Calculated properties

Compound, Space group, System, observed, Functional, Remark, Result
Zr3Fe2Cu, "P4/mmm, no. 123", -, -, r2SCAN meta-GGA, -, N(E) within ~0.2 eV of EF 0.577 states/eV per atom
VPt2Al4, "R-3m, no. 166", uniaxial strain ε = +3% along [1-100], -, HISS, not the ground state; doubtful: the result may have an error that comes from the set-up or the analysis, maximum spin magnetic moment on a single atom 2.548 Bohr magnetons
TaW2Ag, "Fm-3m, no. 225", -, -, HSE06 hybrid DFT, doubtful: it includes the strain energy of another functional's geometry, formation energy 0.8 eV/atom
CaVNO2, "I4/mcm, no. 140", using the CaTaNO2 cell parameters, -, HSE06 hybrid DFT, doubtful, calculated band gap 0.4 eV
Mn4Pt4Ni, I4/mmm, -, -, SevenNet-0 (machine-learned potential), not the ground state; without LO-TO splitting, highest optical phonon frequency at Γ 221 cm⁻¹
orthorhombic tungstic oxide, "Pbcn, no. 60", -, WO3 (P21/c): volume 13.24 Å³/atom (diffraction), r2SCAN+SOC, -, average volume per atom 13 Å³/atom
In3BAs2Sb2, "Pmm2, no. 25", -, -, PET-MAD-S 1.6 (machine-learned potential), -, average volume per atom 27 Å³/atom
MnFeF6, "R-3, no. 148", -, -, BLYP, not the ground state, N(E) within ~0.2 eV of EF 0.663 states/eV per atom; spin polarization around the Fermi energy -43.20 %; maximum spin magnetic moment on a single atom 3.689 Bohr magnetons